MACE-MPA-0 (machine-learned potential) predicts that Cu3Au-type Pt₃Sn has a cell volume per atom of 16.7 Å^3/atom. As measured, it has a volume of 16.00 Å³/atom (diffraction).

CHGNet 0.3.0 (machine-learned potential) gives Tl2BiSbSe4 (C2/m) a cell volume per atom of 30.3 Å^3/atom.

DFT-r2SCAN predicts that Ca₂TiVO₆ (P4/mmm) (remark: doubtful: it includes the strain energy of another functional's geometry) has a formation enthalpy of -3.18 eV atom⁻¹.

DFT-PBE gives HfMn₄Al₈ (I4/mmm) (+0.75% shear strain between [110] and [001]) a ⟨dNN⟩ of 2.548 angstrom, a min. Al–1NN distance of 2.501 angstrom and a maximum first-shell bond length around aluminum of 3.154 angstrom.

PET-OMAD-S (machine-learned potential) gives TaVC₂ (P4/mmm) a cell volume per atom of 10.0 Å^3/atom.

DFT-PBE gives Na₂BiSbO₆ (R3) (+1% biaxial strain in the (0001) plane) an electron effective mass m* of 0.42 m_0.

DFT-PBE predicts that SrTiO₃ (R3m) (remark: without LO-TO splitting) has a top zone-centre optical mode of 543 cm-1. In experiments on SrTiO3 (cubic perovskite, Pm-3m), the highest zone-centre phonon is 546 cm⁻¹ (earlier experimental reports).

vdW-DF-C09 gives Mg₂GeO₂Se₂ (Cm) an electron effective mass m* of 0.27 m_0.

MACE-MPA-0 (machine-learned potential) gives Hf2Ge (I4/mcm) (+1% biaxial strain in the (001) plane) a cell volume per atom of 19.6 Å^3/atom.

DFT-PBE predicts that ZrSi₂CGe₂ (Cm) has a formation enthalpy of 0.12 eV atom⁻¹.

rev-vdW-DF2 gives AlB₃N₂P₂ (P3m1) a cell length a of 3.057 angstrom, a c of 13.68 angstrom, a volumetric mass density of 2.241 g/cm^3 and a ⟨dNN⟩ of 1.765 angstrom.

DFT-PBE gives a two-dimensional (2D) nanosheet of InGaSe₂ (+1.5% biaxial strain in its plane) a computed bandgap of 1.10 eV.

DFT (LDA) predicts that rock-salt KCl (Fm-3m) has a computed bandgap of 5.22 eV. Experimentally, KCl (Fm-3m) has a band gap of 8.4 eV (direct).

B3LYP predicts that tetradymite-type Bi₂Se₂Te has a computed lowest direct band-gap energy E_dir of 1.348 eV. When Bi2Se2Te (alloy, R-3m) is measured, the band gap is 0.25 eV (ARPES at 10-80 K).

GFN1-xTB (tight binding) predicts that SiGe (Pmma) (-0.8% uniaxial strain along [001]) has an energy relative to the unstrained structure of 0.348 meV atom⁻¹ and a tension-positive uniaxial stress of -0.597 GPa.

DFT (LDA) predicts that CoNiSi4 (R-3m) (+1.5% uniaxial strain along [0001]) has a cell volume per atom of 12.4 Å^3/atom.